Simulation summary

W substituting for Ti in Ruddlesden-Popper Sr2TiO4 (space group I4/mmm) (1 in 9) was studied in DD-r2SCANH, where its calculated maximum gap around the Fermi energy equals 3.429 eV and its calculated energy of the lowest unoccupied state relative to the highest occupied state equals 0.789 eV. When undoped Sr2TiO4 (I4/mmm) is measured, the band gap is 3.5 eV (powder, UV-Vis against BaSO4).
the Ca3Ag3AsSb2(10-10) surface (space group P-62m) (19.0 Å film) was studied in PET-OMat-S (machine-learned potential), where its surface energy equals 0.7 J m⁻².
Within r²SCAN, Ir2CuZn3 (space group P2/m) is found to have a cell length a of 4.125 angstrom, a length of lattice vector b of 3.100 angstrom, a cell length c of 6.552 angstrom, a density ρ of 13.45 g/cm3, an average nearest-neighbor distance of 2.553 angstrom and a mean interatomic distance between copper and its 14 nearest neighbouring atoms of 2.743 angstrom.
Within r²SCAN, the (10-10) surface of Zr2Pd4ZnAl (space group P-3m1) (11.1 Å film) is found to have a calculated band gap of 0.0 eV.
A (100) film of Ti2RuSi2 (about 9 Å thick (on the ordered crystal's own axes), with Hf for the outermost Ti) was studied in rev-vdW-DF2, where its average DOS within approximately ±0.2 eV of the Fermi level equals 0.610 states/eV per atom.
Within HSE, a neutral vacant Al site in AlB3N4 (space group P-43m) (64-atom cell, from the pure elements) (remark: doubtful: it includes the strain energy of another functional's geometry) is found to have a formation enthalpy of 7.0 eV.
Within r²SCAN, the W4Pt5Cu(1 1 0) surface (space group P4/mmm) (7.7 Å film) is found to have a calculated band gap of 0.0 eV.
P substituting for N in ScZr4N4 (space group I4/m) (1 in 16) was studied in GGA-PBEsol, where its average DOS within approximately ±0.4 eV of the Fermi level equals 0.367 states/eV per atom.
Within WC, the Ga2SnTe(1 1 0) surface (space group I-42d) (13.1 Å film) is found to have a CBM depth below vacuum of 4.0 eV.
Within GGA-PBEsol, Ti5Al (space group Cmmm) is found to have an average DOS within approximately ±0.4 eV of the Fermi level of 1.259 states/eV per atom, a VRH shear modulus G of 49.99 GPa, a VRH Young's modulus of 131.5 GPa, a Poisson's ratio (Hill) of 0.315, an aggregate compressional wave velocity V_P of 6.408 km/s and a transverse elastic wave velocity in the polycrystal of 3.329 km/s.
Within r²SCAN, a neutral N-on-C antisite in Hf2CN (space group R3m) (28-atom cell, from the pure elements) is found to have a formation enthalpy of -2.3 eV.
MgPb3S2Se2 (space group R3m) was studied in r²SCAN, where its orientationally averaged effective hole mass (harmonic average) equals 0.183 m₀.
ordered SrMg1.5Cd0.5SbBi (space group Cm) was studied in r²SCAN, where its atomic volume equals 31 Å³/atom.
Within GGA-PBEsol, Cu substituting for Ti in TiPd2 (space group I4/mmm) (1 in 9) is found to have an average DOS within approximately ±0.4 eV of the Fermi level of 0.624 states/eV per atom.
Sb at the Cd position in CdCr2S4 (space group I41/amd) (1 in 4) was studied in r²SCAN, where its cell length a equals 7.338 angstrom, its cell length c equals 10.32 angstrom, its ⟨d⟩ from the doped site to its 4 NNs equals 2.585 angstrom and its ΔV_atom/V_atom equals 2.166 %.
Within HSE, Nb substituting for W in WMoSe2Te2 (space group P-3m1) (1 in 6) (remark: doubtful) is found to have a total spin moment m_s of the cell of 0.500 μ_B and a largest atomic spin magnetic moment of 0.130 μ_B.